DFT results

Li3AsS3Te [R3m] / LDA / computed band gap 1.28 eV
BaZrO3 (barium zirconium oxide) [I4/mcm], strained +2.25% in shear between [110] and [001] / DD-PBE0 / computed band gap 4.97 eV [experiment: unstrained BaZrO3 (cubic perovskite, Pm-3m): band gap 4.8 eV (powder, UV-visible spectroscopy)]
C2OTi3 [C2/m] / HSE06 / computed band gap 0.00 eV
Al5Cu4Fe [P4/mmm] / HSE06 / computed band gap 0.00 eV
C3N2NbZr4 [R-3m] / SG4 / computed band gap 0.00 eV
SnBiAs2 [R3m] / LDA / computed band gap 0.00 eV
Zn2Hg2Se3S [Pm] / Hartree-Fock / computed band gap 7.23 eV
CoNiMn2 [P-6m2] / HSE06 / computed band gap 0.00 eV